Crystal & Symmetry & Case & Theory & Computed energy band gap [eV] & expt. \\
\hline
rhombohedral ordered AgCl$_{0.5}$Br$_{0.5}$ & R-3m & (0001)-plane biaxial strain: -3% & PBE0@PBE & 2.82 & - \\
orthorhombic Pb$_2$ZrHfO$_6$ & Pmm2 & (001)-plane biaxial strain: -2% & HSE06@PBE & 3.22 & - \\
KI & Fm-3m & -1% uniaxial strain along [110] & LDA & 3.68 & unstrained KI (B1 (NaCl-type), Fm-3m): band gap = 6.2 eV \\
orthorhombic PdS2 & Pbca & -0.5% biaxial strain in the (001) plane & rev-vdW-DF2 & 0.00 & unstrained PdS2 (Pbca): band gap = 0.7 eV \\